* double perovskite lanthanum magnesium titanate: DFT (r2SCAN) (remark: without LO-TO splitting) top zone-centre optical mode 712 cm^-1; vs observed: highest zone-centre phonon 722.2 cm⁻¹ (powder, Raman)
* tetragonal Cu2InBSe4 in I-4: r²SCANh (remark: without LO-TO splitting) top zone-centre optical mode 538 cm^-1
* LN-type zinc metastannate: DFT (r2SCAN) (remark: without LO-TO splitting) top zone-centre optical mode 699 cm^-1
* tetragonal Sr2HfO4 in P4_2/ncm: r²SCAN0 (remark: without LO-TO splitting) top zone-centre optical mode 846 cm^-1
* rhombohedral lanthanum yttrium oxide in R3c: DFT (r2SCAN) (remark: without LO-TO splitting) top zone-centre optical mode 598 cm^-1
* InPS4 in I-4: hybrid DFT (HSE06) (remark: without LO-TO splitting) top zone-centre optical mode 564 cm^-1
* MnNbCl6 in R-3: r²SCAN+U (remark: without LO-TO splitting) top zone-centre optical mode 342 cm^-1
* Sr9Cu2Zn4O14 in C2/m: DFT (r2SCAN) (remark: without LO-TO splitting) top zone-centre optical mode 659 cm^-1
* ThTa2O7 in C2/m: hybrid DFT (HSE06) (remark: without LO-TO splitting) top zone-centre optical mode 832 cm^-1
* scheelite zirconium germanate: r²SCANh (remark: without LO-TO splitting) top zone-centre optical mode 812 cm^-1; vs observed: highest zone-centre phonon 802 cm⁻¹ (powder, Raman spectroscopy)
* monoclinic ZrSnO4 in P2/c: DFT (r2SCAN) (remark: without LO-TO splitting) top zone-centre optical mode 750 cm^-1
* orthorhombic indium vanadate in Cmcm: DFT (r2SCAN) (remark: without LO-TO splitting) top zone-centre optical mode 943 cm^-1; vs observed: highest zone-centre phonon 918 cm⁻¹ (Raman)
* orthorhombic Er3GaS6 in Cmc2_1: DFT (r2SCAN) (remark: without LO-TO splitting) top zone-centre optical mode 378 cm^-1
* Cu2MgSiSe2S2 in C2: DFT (r2SCAN) (remark: without LO-TO splitting) top zone-centre optical mode 484 cm^-1
* ZrO2 in Pca21: DFT (r2SCAN) (remark: without LO-TO splitting) top zone-centre optical mode 724 cm^-1; vs observed: ZrO2 (monoclinic, P21/c): highest zone-centre phonon 753 cm⁻¹ (powder, Raman spectroscopy)
* Li8TaO6 in P-1: DFT (r2SCAN) (remark: without LO-TO splitting) top zone-centre optical mode 697 cm^-1
* tetragonal barium orthogermanate in I4/mmm: r²SCAN0 (remark: without LO-TO splitting) top zone-centre optical mode 566 cm^-1
* ZnIn2SnO6 in Ibca: r²SCANh (remark: without LO-TO splitting) top zone-centre optical mode 681 cm^-1
* sarcopside Fe3(PO4)2 in P21/c: r²SCAN+U (remark: without LO-TO splitting) top zone-centre optical mode 1135 cm^-1
* epsilon-vanadyl phosphate in Cc: DFT (r2SCAN) (remark: without LO-TO splitting) top zone-centre optical mode 1160 cm^-1
* tetragonal HoAgTe2 in P-42_1m: HSEsol (remark: without LO-TO splitting) top zone-centre optical mode 155 cm^-1
* NiWO4 in P2/c: r²SCAN+U (remark: without LO-TO splitting) top zone-centre optical mode 893 cm^-1; vs observed: highest zone-centre phonon 892 cm⁻¹ (monoclinic wolframite, single crystal, 300 K, polarized Raman scattering)
* tetragonal MgCdSe2 in P-4m2: r²SCAN+rVV10 (remark: without LO-TO splitting) top zone-centre optical mode 287 cm^-1
* MgBeSi2As4 in I-4: r²SCANh (remark: without LO-TO splitting) top zone-centre optical mode 482 cm^-1
* tetragonal double perovskite Sr2GaSbO6: r²SCANh (remark: without LO-TO splitting) top zone-centre optical mode 808 cm^-1
* gamma-Ba4Ta2O9 in P6_3/m: r²SCANh (remark: without LO-TO splitting) top zone-centre optical mode 816 cm^-1
* orthorhombic NaSi2N3 in Cmc2_1: hybrid DFT (HSE06) (remark: without LO-TO splitting) top zone-centre optical mode 1128 cm^-1
* cubic manganese gallate in Fd-3m: DFT (r2SCAN) (remark: without LO-TO splitting) top zone-centre optical mode 700 cm^-1
* wurtzite-derived Mg2SbN3 in Cmc2_1: hybrid DFT (HSE06) (remark: without LO-TO splitting) top zone-centre optical mode 759 cm^-1
* CuAu-ordered GaAlAs2: HSEsol (remark: without LO-TO splitting) top zone-centre optical mode 382 cm^-1
* α-gadolinium molybdate: r²SCAN+U+rVV10 (remark: without LO-TO splitting) top zone-centre optical mode 930 cm^-1
* Ba2SrMoO6 in P21/c: r²SCANh (remark: without LO-TO splitting) top zone-centre optical mode 799 cm^-1